Calculated properties

α-PbO2-type SnO2 (Pbcn), -4.5% biaxial strain in the (100) plane by DFT (PBEsol) -> onset of strong absorption (10 per μm) 3.599 eV, reflectance at 589 nm 15.67 %, refractive index at 589 nm 2.303, extinction coefficient at 589 nm 0.115, refractive index at 193 nm 2.208, extinction coefficient at 193 nm 0.780; vs observed: unstrained SnO2 (P42/mnm): refractive index 2 (mean index)
hexagonal aluminium (#191) by SCAN+rVV10 -> volume 16.9 Å³ per atom; vs observed: Al (Fm-3m): volume 16.60 Å³/atom (diffraction)